Simulation summary

Crystal & Space group & Theory & Remark & E$_f$ [eV per atom] & measured \\
\hline
Ag$_2$CuSn & Pmn2$_1$ & DFT-PBEsol & doubtful: it includes the strain energy of another functional's geometry & 0.08 & - \\
ScAlN$_2$ & R$\bar{3}$m & WC & doubtful: it includes the strain energy of another functional's geometry & -1.89 & - \\
Pb3CdSn2TeSe5 & Cmmm & DFT (r2SCAN) & doubtful: it includes the strain energy of another functional's geometry & -0.54 & - \\
AlIn2Ga3N6 & C2/m & DFT-PBE & - & 0.02 & - \\
Hf4ZrNbC2N4 & Amm2 & PET-OMAD-S (machine-learned potential) & - & -1.56 & - \\
Bi$_2$ScSbSe$_2$Te$_4$ & Pm & MS2 & doubtful: it includes the strain energy of another functional's geometry & -0.49 & - \\
InGa$_3$Se$_4$ & Cm & DFT (LDA) & doubtful: it includes the strain energy of another functional's geometry & -0.52 & - \\
SnSiSe4 & P21/c & DFT (r2SCAN) & doubtful: it includes the strain energy of another functional's geometry & -0.11 & - \\
CuRu3 & Pm-3m & PET-OMat-S (machine-learned potential) & - & 0.36 & - \\
TiZrO$_4$ & P2$_1$/c & DFT-PBE & - & -3.17 & TiZrO4 (orthorhombic alpha-PbO2 type, disordered, Pbcn): formation enthalpy = -2015 kJ/mol (powder, 298 K, oxide-melt solution calorimetry with tabulated oxide enthalpies) \\
Hf$_2$CN & C2/m & MACE-MPA-0 (machine-learned potential) & - & -1.35 & - \\
LaNiBN & P4/nmm & PET-OMat-S (machine-learned potential) & - & -0.98 & - \\
rock-salt TiN & Fm-3m & DFT-PBEsol & - & -1.96 & formation enthalpy = -336.2 kJ/mol (B1, 298 K) \\
Al$_3$SbP$_2$ & Cc & MACE-MPA-0+D3(BJ) (machine-learned potential) & - & -0.38 & - \\
HfTiN & Cmmm & DFT-PBEsol & - & -1.44 & - \\
Li$_2$AgCu$_2$Cl$_5$ & C2/m & MACE-MPA-0 (machine-learned potential) & - & -1.05 & - \\